DFT results

Calculations on CuAu₇(SeO₃)₈ [P-1] with optB86b-vdW yield a V/N of 15.6 Å³ per atom.

Calculations on Ca₃RuO₆ [R-3] with DFT-r2SCAN yield a V/N of 13.7 Å³ per atom.

Calculations on LiV₄Zn₃ [C2/m] with DFT-r2SCAN yield a V/N of 13.4 Å³ per atom.

Calculations on Sc₂Ni₂Pd₇Zn₇ [Cmmm] with DFT-r2SCAN yield a V/N of 14.2 Å³ per atom.

With DFT-r2SCAN, we obtain for Cd₄Ta₂O₉ [P-3c1] a V/N of 13.1 Å³ per atom.

With r²SCAN+rVV10, we obtain for Rh₂GaAs [Pmn2₁] a V/N of 14.9 Å³ per atom.

Calculations on CoGaGe [Pnma] with DFT-r2SCAN yield a V/N of 13.6 Å³ per atom.

Calculations on CsHfVO₅ [Pna2₁] with DFT-r2SCAN yield a V/N of 17.5 Å³ per atom.

With r²SCAN+rVV10, we obtain for 4H-ZnSe a V/N of 22.4 Å³ per atom. In the lab, ZnSe (F-43m) shows a volume of 22.55 Å³/atom (diffraction).

With r²SCAN+rVV10, we obtain for BaInSe [P4/nmm] a V/N of 33.6 Å³ per atom.

Calculations on Sc2HfAl2C4 [R-3m] with DFT-r2SCAN yield a V/N of 12.1 Å³ per atom.

Calculations on O3-LiCrO₂ with r²SCAN+U yield a V/N of 8.7 Å³ per atom. Experiment gives it a volume of 8.76 Å³/atom (diffraction).

Calculations on OsTeSe [P2₁3] with r²SCAN+rVV10 yield a V/N of 19.8 Å³ per atom.

With r²SCAN+rVV10, we obtain for Ca₂AlO₃Cl [P4/nmm] a V/N of 13.4 Å³ per atom.

With r²SCAN+rVV10, we obtain for Cs₂NdCl₅ [Pnma] a V/N of 34.3 Å³ per atom.

Calculations on Mg₂ZnCrN₄ [I-42m] with r²SCAN+rVV10 yield a V/N of 11.6 Å³ per atom.